Calculated properties

r2SCAN+rVV10 run on CClF3 (space group #160), (11-20)-oriented surface finished: IP = 8.84 eV
r²SCAN run on Ti5Fe16Al4Si3 (space group #71) finished: cell volume per atom = 11.5 Å3/atom
r2SCAN+rVV10, with independent particles run on Ta2Re4B3 (space group #46) finished: optical constant k of the film at 248 nm = 2.60, film refractive index at 248 nm = 2.65
r2SCAN+rVV10 run on WMo3As8Te8 (space group #156) finished: net magnetization = 0.00 μB/atom
r²SCAN run on Tl3AlF6 (space group #148) finished: cell volume per atom = 17.2 Å3/atom
HSE06+D3 run on Sc2Te3 (space group #71) finished: net magnetization = 0.00 μB/atom
r²SCAN run on Sr2LaMgIr (space group #123) finished: avg. imaginary dielectric constant from band-to-band transitions (800–2500 nm) = 27.7, spectrally averaged (700–1350 nm) volume-normalised absorption of a small nanosphere in water = 7.0 μm² per μm³, spectrally averaged (400–700 nm) volume-normalised absorption of a small nanosphere in water = 25.4 μm² per μm³
r²SCAN run on Pd2AgHg (space group #139) finished: crystal density = 12.92 g/cm³, E_hull (compound itself excluded from the hull) = -16 meV per atom, atomization energy per atom = 3.07 eV atom⁻¹, electronic density of states at the Fermi level N(EF) = 0.23 per eV per atom
r2SCAN+rVV10 run on Sb2Se2S (space group #62) finished: formation energy from the elements = -0.29 eV atom⁻¹
r2SCAN+rVV10 run on Cs4HgCdSn2 (space group #2) finished: shear modulus G = 4 GPa, E-modulus = 11 GPa
r²SCAN run on MgAl10O16 (space group #160) finished: average sound velocity vm = 6.12 km s⁻¹, highest acoustic velocity v_max over all propagation directions = 10.91 km s⁻¹, minimum sound velocity over all directions = 4.33 km s⁻¹, characteristic acoustic impedance of the polycrystalline material = 36.2 MRayl, κ_min (Cahill, 300 K) = 1.68 W/mK
r²SCAN run on Cu9Au5 (space group #166) finished: net magnetization = 0.00 μB/atom
r2SCAN+rVV10 run on W2SiS6 (space group #39) finished: formation energy from the elements = -0.83 eV atom⁻¹
HSE06 run on RbGaSi7P2 (space group #11) finished: net magnetization = 0.00 μB/atom
Boltzmann equation in PET-MAD, on a structure that the potential relaxed and DFT didn't run on RuIrSb5Te (space group #12), temperature: 300, grain: 50 (remark: without scattering by electrons) finished: mean lattice thermal conductivity κL at 300 K (BTE, machine learning potential) = 11.51 W/mK, largest principal value of the lattice thermal conductivity tensor at 300 K (machine learning interatomic potential, phonon BTE) = 12.31 W/mK, κL along the lowest-κ direction at 300 K (MLIP, BTE) = 10.70 W/mK, MLIP-based Boltzmann-transport lattice thermal conductivity anisotropy (highest/lowest direction) at 300 K = 1.15, average isotopically pure lattice thermal conductivity at 300 K (BTE, machine-learning potential) = 11.66 W/mK, phonon thermal conductivity along a at 300 K from the BTE with MLIP force constants = 11.27 W/mK
r2SCAN, at 300 K with vibrations run on EuCuIn4 (space group Cmcm) finished: V(300 K) from r2SCAN with phonon contributions = 23.92 Å3/atom [measured: volume = 23.38 Å³/atom (diffraction)]
r²SCAN run on pyrite-type RuSe2, temperature: 300 finished: lattice thermal conductivity along the most conductive direction at 300 K (BTE, r2SCAN) = 22.27 W/mK, directionally averaged lattice thermal conductivity κl at 300 K for a monoisotopic composition (Peierls–Boltzmann equation, r2SCAN) = 26.89 W/mK, four-phonon scattering rate of heat-carrying phonons normalized to their total rate at 300 K (Boltzmann equation, r2SCAN functional) = 5.0 %, Λ50 at 300 K (phonon BTE, r2SCAN) = 55.6 nm, r2SCAN-BTE κl ∥ a at 300 K = 22.27 W/mK, lattice contribution to the thermal conductivity along b at 300 K (Boltzmann transport, r2SCAN meta-GGA) = 22.27 W/mK
r²SCAN run on LiNi7O8 (space group #2) finished: formation energy from the elements = -1.25 eV atom⁻¹
r2SCAN+D4 run on Ti2CBr2 (space group #164) finished: crystal density = 5.13 g/cm³, E_hull (compound itself excluded from the hull) = -27 meV per atom, electronic density of states at the Fermi level N(EF) = 0.24 per eV per atom
r2SCAN+D4 run on BiAsO2S (space group #14) finished: crystal density = 6.08 g/cm³
r2SCAN+rVV10 run on BaAu2SiTe4 (space group #23) finished: cell volume per atom = 32.4 Å3/atom
r²SCAN run on ZrSi2 (space group Cmcm) finished: compression modulus = 130 GPa
r²SCAN run on Cu4CdZnSn2S8 (space group #111) finished: formation energy from the elements = -0.55 eV atom⁻¹
Boltzmann equation in r2SCAN run on MgPtO3 (space group #148), temperature: 300 finished: directionally averaged lattice thermal conductivity κL at 300 K from the r2SCAN phonon BTE = 21.18 W/mK, lattice thermal conductivity along the least conductive direction at 300 K (BTE, r2SCAN) = 13.75 W/mK, max-to-min anisotropy ratio of the phonon thermal conductivity at 300 K from r²SCAN BTE calculations = 1.81, average phonon broadening relative to mode frequency at 300 K from the BTE with the r2SCAN functional = 0.83 %, off-diagonal share of the lattice thermal conductivity at 300 K from r2SCAN Boltzmann transport = 0.97 %
r²SCAN run on KHg2AlTe4 (space group #20), (010)-oriented surface finished: surface energy γ = 0.14 J/m²
r2SCAN+rVV10 run on Cs2BeGeTe4 (space group Fddd), (013) surface finished: surface energy γ = 0.21 J/m²
r²SCAN run on MoTeO6 (space group #148) finished: cell volume per atom = 12.1 Å3/atom
r²SCAN run on rutile SnO2 (space group P42/mnm) finished: εs = 11.1 [measured: static permittivity = 13 (cassiterite, natural mineral, dielectric-liquid separation method)]
r²SCAN run on AgO2 (space group #136) finished: cell volume per atom = 11.6 Å3/atom
r2SCAN+rVV10 run on Cs2ZnSnS4 (space group #15) finished: crystal density = 4.04 g/cm³, E_hull (compound itself excluded from the hull) = -5 meV per atom, atomization energy per atom = 3.50 eV atom⁻¹
r²SCAN run on Rh2InP (space group #59), (111)-oriented surface finished: surface energy γ = 1.30 J/m²
r²SCAN run on AgGaS2 (space group #26) finished: formation energy from the elements = -0.62 eV atom⁻¹ [measured: AgGaS2 (I-42d): formation enthalpy = -302.8 kJ/mol (298 K, EMF)]